GGA-PBE predicts that NbTa₂Te₆(010) in Cm, #8 (7.2 Å thick) has a ⟨dNN⟩ of 2.677 angstrom, a film thickness t from the outermost nuclear positions of 7.244 angstrom and a shortest interatomic distance of 2.615 angstrom.

r²SCAN predicts that a neutral Zn vacancy in ilmenite-type ZnTiO3 in R-3 (40-atom cell, from the pure elements) has a formation energy E_f of 6.55 eV.

PBE0@PBE predicts that ZrSiGe2O8 in P2/m has a calculated Eg of 4.29 eV.

WC predicts that a neutral Va_Ge center in GeSiO₄ in P2₁, #4 (calculated in a cell of 24 atoms) has a total spin moment per cell of 4 μB and a max. atomic spin moment ms of 0.582 μB.

GGA-PBEsol gives a nanosheet of Sn₂Ti₂TeS₃Se₄ (remark: doubtful: it includes the strain energy of another functional's geometry) a mixing energy relative to isostructural TiSnS₂Se₂ and TiSnTe₂Se₂ sheets of 0.061 meV atom⁻¹.

GGA-PBEsol predicts that an As_Sn center (site 1 of 2) in GeSi₂C₂Sn in P3m1, #156 (with 12.5% arsenic) has a unit-cell edge length a of 3.484 angstrom, a lattice parameter c of 17.53 angstrom, a mean dopant-site bond length (CN = 4) of 2.012 angstrom and a per-atom volume change ΔV/V0 of -0.880 %.

GGA-PBE gives a neutral Liᵢ center in InScYN₃ in P3m1, #156 (24-atom cell, chemical potentials of the pure elements) (remark: doubtful: it includes the strain energy of another functional's geometry) a formation energy E_f of 2.72 eV.

PET-OMat-S (machine-learned potential) gives IrNiGe2 in Pmn21 a lowest zone-centre optic mode frequency (negative when imaginary) of 70.86 cm⁻¹.

LDA predicts that a neutral Va_S center in a sheet of WS₂ (calculated in a cell of 36 atoms) has an ionization energy of 6.03 eV.

rVV10 gives NbWS₂Te₂ in P3m1, #156 a calculated Eg of 0.00 eV.

GGA-PBE predicts that a Sb_Se center (site 3 of 3) in a sheet of As₂Se₃ (substituted fraction x = 1/18) (remark: doubtful) has a substitutional energy of 1.12 eV.

PET-OMat-S (machine-learned potential) predicts that the (11-20) surface of TaCo2Cu in P3m1 (8.0 Å film) has a surface energy σ of 1.50 J/m².

r2SCAN+rVV10 predicts that a substitutional Bi impurity at the Ir site in 1T-IrTe2 (1 in every 9 substituted) has a D(E) averaged from about 0.4 eV below to about 0.4 eV above EF of 0.425 states/eV per atom.

GGA-PBE gives a neutral Va_Pt center in Sn₄Pt in C2/c, #15 (calculated in a cell of 30 atoms) a D(E) averaged from about 0.4 eV below to about 0.4 eV above EF of 0.399 states/eV per atom.

LDA predicts that Al2Se2ClBr in Pmm2 (under -1.2% of biaxial strain in the (001) plane (on the ordered crystal's own axes)) has a calculated maximum gap around the Fermi energy of 1.062 eV and a calculated E_LUMO − E_HOMO of 1.062 eV.

r2SCAN+rVV10 gives a sheet of 2H-WSSe in P63mc (2 layers) a calculated Eg of 1.14 eV. Experimentally, WSSe (P3m1) has an optical gap of 1.84 eV (film, 1 layer, photoluminescence band centre).